Calculated properties

[PBE+U] Gd5Ru3Al2 (I213): volume per atom = 23.0 Å³ per atom
[rSCAN] cubic aluminum monophosphide: volume per atom = 20.5 Å³ per atom
[PET-OMat-S (machine-learned potential)] Ir2Sn (P63/mmc), at 10 GPa: volume per atom = 16.0 Å³ per atom
[DFT (PBE)] ZnSn2PbO4 (I4mm): volume per atom = 18.2 Å³ per atom
[DFT (PBEsol)] ordered Si0.1Ge0.9 (Imm2): volume per atom = 22.7 Å³ per atom
[DFT (PBE)] rock-salt hafnium(III) nitride (Fm-3m), (001)-plane biaxial strain: +1.5%: volume per atom = 12.0 Å³ per atom [expt.: unstrained HfN (Fm-3m): volume 11.53 Å³/atom (diffraction)]
[DFT (PBE)] δ′-niobium(III) nitride (P63/mmc): volume per atom = 10.7 Å³ per atom [expt.: volume 10.55 Å³/atom (diffraction)]
[DFT (PBEsol)] TiSiC2 (P3m1): volume per atom = 11.5 Å³ per atom
[PET-MAD-S 1.6 (machine-learned potential)] AlSbP2Br2 (P2/m), pressurized to 2 GPa: volume per atom = 23.0 Å³ per atom
[DFT (PBEsol)] WSi2C3 (P3m1): volume per atom = 11.2 Å³ per atom
[EAM (force field)] NiFe (R-3m), (0001)-plane biaxial strain: +1%: volume per atom = 11.4 Å³ per atom [expt.: unstrained NiFe (P4/mmm): volume 11.49 Å³/atom (diffraction)]
[PET-OMAD-S (machine-learned potential)] TaVWN3 (Amm2), pressurized to 6 GPa: volume per atom = 9.6 Å³ per atom
[DFT (PBE)] ordered CuIn0.5Ga0.5Se2 (I-42m), +1.5% uniaxial strain parallel to [001]: volume per atom = 24.2 Å³ per atom
[DFT (LDA)] diantimony tritelluride (C2/c): volume per atom = 31.5 Å³ per atom [expt.: Sb2Te3 (R-3m): volume 31.97 Å³/atom (302 K, diffraction)]
[DFT (LDA)] wurtzite gallium monoarsenide: volume per atom = 22.0 Å³ per atom [expt.: GaAs (F-43m): volume 22.59 Å³/atom (diffraction)]
[LAK] B2 HfIr (Pm-3m): volume per atom = 17.9 Å³ per atom
[DFT (PBEsol)] Ca3Ag3PAs2 (P-6), (0001)-plane biaxial strain: -2.4%: volume per atom = 19.5 Å³ per atom
[DFT (LDA)] CdSnO2 (P4mm): volume per atom = 15.9 Å³ per atom
[PET-MAD-S 1.6+D3(BJ) (machine-learned potential)] HgBr2 (P42/nmc): volume per atom = 32.9 Å³ per atom [expt.: HgBr2 (Cmc21): volume 32.73 Å³/atom (diffraction)]
[DFT (LDA)] ordered TiSe0.5S0.5 (Imm2): volume per atom = 15.3 Å³ per atom
[DFT (PBEsol)] monoclinic zirconium(IV) oxide, (001)-plane biaxial strain: +2%: volume per atom = 11.9 Å³ per atom [expt.: unstrained ZrO2 (P21/c): volume 11.74 Å³/atom (diffraction)]
[PET-MAD-S 1.6 (machine-learned potential)] NbVO5 (Cm): volume per atom = 13.1 Å³ per atom
[DFT (PBEsol)] Sr2ZrSnO6 (I4/m), (100)-plane biaxial strain: -2.4%: volume per atom = 13.1 Å³ per atom
[MACE-MPA-0 (machine-learned potential)] pyrite-type ruthenia, pressurized to 6 GPa: volume per atom = 9.8 Å³ per atom [expt.: RuO2 (P42/mnm) at ambient pressure: volume 10.46 Å³/atom (diffraction)]